First-principles data

monoclinic RbKCaSnO₄ in P2/m, no. 10 ((001)-plane biaxial strain: +1.5%) was studied in r2SCAN meta-GGA, where its E_strain equals 4.359 meV atom⁻¹ and its half-trace of the in-plane stress tensor (compression negative) equals 2.961 GPa.
orthorhombic Sr₂CuO₃ (distrontium cuprate) in Immm, no. 71 ((010)-plane biaxial strain: +2%) was studied in r2SCAN meta-GGA, where its cell volume per atom equals 15 A^3/atom. As measured, unstrained Sr2CuO3 (Immm) has a volume of 14.54 Å³/atom (diffraction).
Within PBEsol+DMFT, LuYRu2Si2 in P4mm is found to have a largest lasting magnetic moment of any d shell in the paramagnetic regime of 0.076 μ_B, a maximum short-time (τ = 0) d-shell moment of 1.423 μ_B and a mass enhancement m*/m of 1.044.
Within DFT-LDA, cubic Zr-Ru-Ni-Mg compound ZrRuNiMg in F4̄3m, no. 216 is found to have a cell volume per atom of 15 A^3/atom.